DFT results

post-perovskite magnesium metagermanate in Cmcm, No. 63 (-1% (100) biaxial strain) was studied in rigid-ion Morse (force field), where its average volume per atom equals 9.2 Å³/atom. In the lab, unstrained MgGeO3 (C2/c) shows a volume of 10.88 Å³/atom (293 K, diffraction).

Within WC, PdZrHfS6 in P1, No. 1 (+2% biaxial (010) strain at constant perpendicular cell length) is found to have a computed E_gap of 0.76 eV.

Within MACE-MPA-0 (machine-learned potential), Ag5Pt2 in I4/mmm is found to have an elastic stiffness c44 of 47.55 GPa, a Poisson's ratio (Voigt–Reuss–Hill average) of 0.344, a polycrystalline longitudinal sound velocity of 3.530 km/s, an isotropic aggregate VS of 1.722 km/s and a Debye temperature from elastic constants of 223.4 K.

Ni9Cd3CN2 in P-3m1 was studied in SevenNet-0 (machine-learned potential), where its bulk modulus K equals 192 GPa.

Within r2SCAN meta-GGA, Sc2AsSb in P4/mmm, No. 123 (P2/m configuration, 67% heteroatomic pairs) is found to have a D_calc of 5.143 g cm⁻³ and an average nearest-neighbor distance of 2.848 Å.

Within PBEsol+SOC, C4H10Br2CuN10 in P-1 is found to have a computed E_gap of 0.64 eV.

carbon disulphide in Cmce, No. 64 was studied in HSE06+D3, where its computed direct band gap equals 4.265 eV and its harmonic average of the effective mass of holes over crystal directions equals 1.670 m₀.

Within SCAN, Ir4ZnGa3 in P4/mmm is found to have an average volume per atom of 13.3 Å³/atom.

Sn2CuPd9 in P4/mmm, No. 123 (ε_[110] = +1%, uniaxial) was studied in SOGGA, where its average DOS within approximately ±0.4 eV of the Fermi level equals 0.825 states/eV per atom.

Within HSE06 hybrid DFT, gadolinium vanadate in P4/nbm, No. 125 is found to have a computed E_gap of 3.70 eV.

Within AM05, PbAg4 in R-3m, No. 166 (remark: doubtful: it includes the strain energy of another functional's geometry) is found to have a formation energy per atom of 0.14 eV atom⁻¹.

Al3In2AsP4 in R3m, No. 160 was studied in M08-HX, where its computed E_gap equals 3.41 eV.

Within r2SCAN meta-GGA, Ba2MgAgAl4 in C2/m is found to have an average volume per atom of 28.5 Å³/atom.

K2Ge2F4ICl in Pm, No. 6 was studied in SCAN, where its average volume per atom equals 25.1 Å³/atom.

MoAs in Cmcm (on the lattice of NbAs) was studied in r2SCAN meta-GGA, where its Debye temperature from elastic constants equals 331.1 K.

Within HSE06 hybrid DFT, CdBa4O5 in I4/m, No. 87 (remark: doubtful) is found to have a harmonic average of the effective mass of holes over crystal directions of 2.061 m₀.

Sr2TeSe2 in I4/mmm, No. 139 (at 4 GPa) was studied in r2SCAN meta-GGA, where its electron band mass equals 0.31 m₀.

MgBePbGeAs4 in C2 was studied in GW (G0W0@r2SCAN) (remark: doubtful), where its computed E_gap equals 0.50 eV.

Pb5CdSeTe5 in P3m1 (-2.4% biaxial strain in the (0001) plane) was studied in GLLB-SC, where its harmonic average of the effective mass of holes over crystal directions equals 0.204 m₀.

AlNiTcTi in F-43m, No. 216 was studied in GGA-PBEsol, where its lowest q = 0 optical phonon frequency ν_opt (minus sign if imaginary) equals 224.9 cm⁻¹.

NbNi7 in P-6m2 was studied in GAM, where its formation energy per atom equals -0.06 eV atom⁻¹.

Within HSE06 hybrid DFT, IrCoV2Si2 in P-4m2, No. 115 (ε_[110] = -1%, uniaxial) is found to have a computed direct band gap of 1.372 eV, a ΔE vs. the undeformed cell of 1.015 meV atom⁻¹ and a uniaxial stress (tension positive) of -2.288 GPa.

Within GGA-PBEsol, Cu2Rb2STe in Amm2, No. 38 (remark: doubtful) is found to have a harmonic average of the effective mass of holes over crystal directions of 0.535 m₀.

Al2AuNi3 in P6/mmm, No. 191 was studied in r2SCAN meta-GGA, where its formation energy per atom equals -0.22 eV atom⁻¹.